## ZrSi₅C₆ in P3m1
GLLB-SC results
direction-averaged hole mass m_h (harmonic mean): 0.424 m0

## Mo₄S₆TeSe, two-dimensional (2D) nanosheet, +3% biaxial strain in its plane
PET-MAD-S 1.6 (machine-learned potential) results
E_strain: 22.42 meV atom⁻¹
average in-plane stress (tensile positive): 3.754 N/m

## Sn3GeTe4, sheet
HSE06@PBE results
remark: doubtful
VBM depth below vacuum: 4.31 eV

## CaHgSn₂ in P4/mmm
PBEsol+D3(BJ) results
density of states within about 0.2 eV of the Fermi energy: 0.516 states/eV per atom

## CoNiCu₂ in R3̄m
DFT (PBEsol) results
total magnetic moment per atom: 0.43 μB per atom

## ordered W₀.₂₅Mo₀.₇₅Te₂ in P6̄m2
rVV10 results
V/N: 26.7 Å³/atom

## CePtSi₂ in Cmcm, +1% biaxial strain in the (100) plane
DFT (PBE) results
remark: doubtful
density of states within about 0.2 eV of the Fermi energy: 1.492 states/eV per atom

## In₄AlGaN₆ in Cm
DFT (PBE) results
m_e*: 0.06 m0

## SnO in Pmn2₁
HSE06@PBE results
calculated band-gap energy: 2.00 eV
measured: SnO (P4/nmm): band gap 0.7 eV

## Ti₅NbN₆ in P3̄m1, +1.5% uniaxial strain along [1-100]
r2SCAN meta-GGA results
density of states within about 0.4 eV of the Fermi energy: 0.434 states/eV per atom
E_strain: 2.801 meV atom⁻¹
tension-positive uniaxial stress: 6.200 GPa

## Mn₂Ta₂O₇ in Fd3̄m, spins ferromagnetic
DFT (PBE) results
enthalpy of formation: -2.18 eV atom⁻¹

## bcc Fe in Im3̄m
DFT (PBEsol) results
total magnetic moment per atom: 2.10 μB per atom
measured: saturation moment per atom 2.22 μB (magnetization)

## ScGe₂SbTe₅ in P3m1, at 2 GPa
rev-vdW-DF2 results
V/N: 28.0 Å³/atom

## MoCoSi2 in P4/mmm
MACE-MPA-0 (machine-learned potential) results
remark: without LO-TO splitting
maximum zone-center phonon frequency (no LO-TO splitting): 318 cm-1

## WSeS in P-6m2, +2.4% biaxial strain in the (0001) plane
DFT-LDA results
direction-averaged hole mass m_h (harmonic mean): 0.636 m0

## LiPt₇ in Fm3̄m
PET-OMAD-S (machine-learned potential) results
V/N: 14.5 Å³/atom
measured: volume 14.41 Å³/atom (diffraction)

## KI in P6₃/mmc, at 1 GPa
DFT (PBE) results
bulk modulus K: 15 GPa
measured: KI (NaCl structure, Fm-3m) at ambient pressure: bulk modulus 11.7 GPa (298 K, adiabatic)

## Na3LiS4 in P-6m2, -1% uniaxial strain along [0001]
DFT (PBEsol) results
average lateral strain: 0.156 %

## InGaS2 in P-6m2, at 1 GPa
PBE+D3(BJ) results
calculated band-gap energy: 1.03 eV

## AgCuCl2 in R3m
PET-OMAD-S (machine-learned potential) results
V/N: 21.3 Å³/atom

## ordered SnS₁.₅Se₀.₅, two-dimensional (2D) nanosheet, on the lattice of Mo2S3Se
AM05 results
calculated band-gap energy: 0.00 eV

## SmNiGa4 in Cmcm
DFT (PBE) results
cell parameter a: 4.146 Å
b-axis lattice constant: 15.55 Å
unit cell dimension c: 6.597 Å

## ScAl₂B₅As₈ in Cm
DFT-LDA results
remark: doubtful: the gap is so narrow that the bands may be inverted
m_e*: 0.25 m0

## tetragonal PbTiO₃, -1.5% biaxial strain in the (001) plane
SCAN results
remark: doubtful: the cell isn't fully relaxed
V/N: 12.9 Å³/atom
measured: unstrained PbTiO3 (P4mm): volume 12.63 Å³/atom (diffraction)